PBEsol run on cadmium strontium oxide (CdSr₄O₅) (C2/m) finished: average volume per atom = 16.1 Å³/atom
PBEsol run on Au, +0.75% biaxial strain parallel to (111) finished: average volume per atom = 17.3 Å³/atom; vs measured: unstrained Au (Fm-3m): volume = 16.96 Å³/atom (diffraction)
r²SCAN run on Ni₃GeTe₄ (I4̄2m) finished: average volume per atom = 24.3 Å³/atom
HSE06 run on potassium uranium oxide (K₂UO₄) (Cmmm) finished: average volume per atom = 21.4 Å³/atom; vs measured: K2UO4 (I4/mmm): volume = 17.62 Å³/atom (diffraction)
MACE-MPA-0 (machine-learned potential) run on Mg₃Gd₂Co₂ intermetallic (C2/m) finished: average volume per atom = 21.2 Å³/atom
r²SCAN run on hafnium zirconium tin oxide (Hf₂ZrSnO₈) (P4̄2m) finished: average volume per atom = 11.0 Å³/atom
EAM (force field) run on Ta2Ni7 (C2/m) finished: average volume per atom = 11.9 Å³/atom
MACE-MPA-0 (machine-learned potential) run on ScTiNO₂ (Imma) finished: average volume per atom = 10.9 Å³/atom